{"compound": "LaZnNS", "space_group": "Cmc21, orthorhombic", "method": "HSE06 hybrid DFT", "net magnetic moment μ [μ_B/atom]": 0.0}
{"compound": "CsRbO", "space_group": "F-43m, cubic", "method": "HSE06 hybrid DFT", "net magnetic moment μ [μ_B/atom]": 0.0}
{"compound": "Pb3(IO3)2F4", "space_group": "C2/m, monoclinic", "method": "r²SCAN+rVV10", "net magnetic moment μ [μ_B/atom]": 0.0}
{"compound": "Sr2CrOsO6", "space_group": "P4/mbm, tetragonal", "method": "r²SCAN+U", "net magnetic moment μ [μ_B/atom]": 0.0, "lab value": "Sr2CrOsO6 (R-3): saturation moment per atom 0.022 μB (polycrystal, 4.5 K, vibrating-sample magnetometry up to 35 T)"}
{"compound": "Li5Fe3O8", "space_group": "P1, triclinic", "method": "r²SCAN+U", "net magnetic moment μ [μ_B/atom]": 0.0}
{"compound": "Mn2Co3NiGe2", "space_group": "I-42d, tetragonal", "method": "DFT (PBE)", "net magnetic moment μ [μ_B/atom]": 1.3}
{"compound": "corderoite (Hg3S2Cl2)", "method": "DFT (PBE)", "net magnetic moment μ [μ_B/atom]": 0.0}
{"compound": "Li2HoSi2", "space_group": "I4/mmm", "method": "r2SCAN meta-GGA", "remark": "4f moments left out", "net magnetic moment μ [μ_B/atom]": 0.0}
{"compound": "ZrCuAl", "space_group": "Imma, orthorhombic", "method": "r2SCAN meta-GGA", "net magnetic moment μ [μ_B/atom]": 0.4}
{"compound": "RbVF3", "space_group": "Pm-3m", "method": "HSE06 hybrid DFT", "net magnetic moment μ [μ_B/atom]": 0.0}
{"compound": "Si5H6Cl8", "space_group": "Cm, monoclinic", "method": "r²SCAN+D4", "net magnetic moment μ [μ_B/atom]": 0.0}
{"compound": "Cs3Bi2Mn2O9", "space_group": "R32, rhombohedral", "method": "r²SCAN+U", "net magnetic moment μ [μ_B/atom]": 0.0}